Calculated properties

- tetragonal Cr4Fe intermetallic (space group #87): PBEsol total magnetic moment per atom 0.28 μB per atom
- Fr2TeS2 (space group Cmc21), (110) surface, 19.2 Å film: HSE06 surface energy per unit area 0.13 J/m²
- D0a TiCu3: PBEsol computed band-gap energy 0.00 eV
- monoclinic indium gallium aluminum nitride (In3GaAl3N7) (space group #8): HSE06 computed widest band gap in the vicinity of the Fermi level 2.079 eV, computed energy gap between occupied and unoccupied states 2.079 eV
- (100) tetragonal K2HgGeSe4 surface (space group #121), 15.9 Å film: vdW-DF3-opt1 (remark: doubtful: it includes the strain energy of another functional's geometry) surface energy per unit area 0.33 J/m²
- monoclinic Zn3Hg3Se4Te2 (space group #8): M06 computed band-gap energy 1.16 eV
- hexagonal Ta2Nb3CN4 (space group #187), Zr-for-Nb substitution (site 2 of 2), 1 in 12: HSE06 ΔE_sub 0.08 eV
- cubic ordered In0.75Ga0.25 (space group #221): r2SCAN density of electronic states g(E) within roughly 0.4 eV on either side of the Fermi level 0.443 states/eV per atom
- tetragonal ScHfIr2 intermetallic (space group #139), (100) surface plane, 4.4 Å film: HSE06 density of electronic states g(E) within roughly 0.2 eV on either side of the Fermi level 0.554 states/eV per atom
- monoclinic GaBNP (space group #12): r2SCAN+D3(BJ)-ATM atomic volume 13.8 A^3/atom
- YScTa2O8 (space group P2): HSE06 absorption edge at α = 10 μm⁻¹ 6.168 eV, reflectivity at 589 nm 11.59 %, RI at 589 nm 2.032, 589 nm extinction coefficient 0.000, RI at 193 nm 3.015, 193 nm extinction coefficient 0.503
- hexagonal YInO3 (space group #185), W-for-In substitution, 1 in 6: N12 computed widest band gap in the vicinity of the Fermi level 1.216 eV, computed energy gap between occupied and unoccupied states 0.000 eV; vs experimental value: undoped YInO3 (P63cm): band gap = 3.8 eV (powder, diffuse reflectance edge)
- (110) orthorhombic KHS surface (space group #26), 4.1 Å film: TASK IP 4.35 eV
- monoclinic Gd2Si2O7 (space group #12), In-for-Si substitution, 1 in 6: PBEsol lattice parameter along the a axis 6.949 angstrom, unit cell dimension b 9.128 angstrom, unit-cell parameter c 4.893 angstrom, ⟨d⟩ from the doped site to its 4 NNs 2.008 angstrom, atomic volume change ΔΩ/Ω0 3.501 %
- monoclinic gadolinium bismuth oxide (GdBiO4) (space group #14), (001) surface plane, 11.6 Å film: r2SCAN IP 6.12 eV
- tetragonal PdNi7 intermetallic (space group #123): BEEF-vdW density of electronic states g(E) within roughly 0.4 eV on either side of the Fermi level 1.454 states/eV per atom, spin polarization P close to the Fermi level -67.12 %, maximum spin magnetic moment on a single atom 0.664 μB
- orthorhombic manganese iron germanide (MnFeGe) (space group #59), (010) surface plane, 3.8 Å film: HSE06 (remark: doubtful: it includes the strain energy of another functional's geometry) surface energy per unit area 1.30 J/m²
- Sr4CaBi2O2 (space group P4/mmm): PBEsol elastic stiffness coefficient c33 90.45 GPa, elastic stiffness coefficient c44 28.76 GPa, largest normal-mode wavenumber at the simulation cell's Brillouin-zone center 412.3 cm^-1, ΔE_mix vs. P4/mmm Sr5Bi2O2 and P4/mmm Ca5Bi2O2 -14.02 meV per atom, Poisson's ratio (Voigt–Reuss–Hill average) 0.250, aggregate compressional wave velocity VP 3.863 km/s
- hafnium silver antimonide (Hf6AgSb2), (10-10)-oriented slab, about 13 Å thick (on the ordered crystal's own axes), with Zr for the outermost Hf: HSE06 computed band-gap energy 0.00 eV
- Cu3Au-type TiPt3, Co-for-Ti substitution, 1 in 8: r2SCAN spin polarization P close to the Fermi level -14.73 %, cell spin magnetic moment 2.745 μB, maximum spin magnetic moment on a single atom 2.229 μB
- (110) tetragonal ordered Zr0.2Ti0.8Fe surface (space group #123), 4.2 Å film: PBEsol+DMFT largest long-lived d-shell local moment in the paramagnetic state 0.746 μB, max. d-shell μ_inst 1.920 μB, quasiparticle mass renormalisation 1.689
- tetragonal YCu2Ga2 intermetallic (space group #139), Sc-for-Y substitution, 1 in 5: r2SCAN lattice parameter along the a axis 4.107 angstrom, unit-cell parameter c 9.893 angstrom, ⟨d⟩ from the doped site to its 16 NNs 3.173 angstrom, atomic volume change ΔΩ/Ω0 -1.224 %
- orthorhombic Al4GeSiO10 (space group #38), neutral O vacancy defect (site 2 of 6), 48-atom cell, from the pure elements: r2SCAN ΔEf 7.12 eV
- hexagonal Mg2CoAl3 intermetallic (space group #194), neutral Mg antisite on the Co site, 36-atom cell: r2SCAN density of electronic states g(E) within roughly 0.4 eV on either side of the Fermi level 0.392 states/eV per atom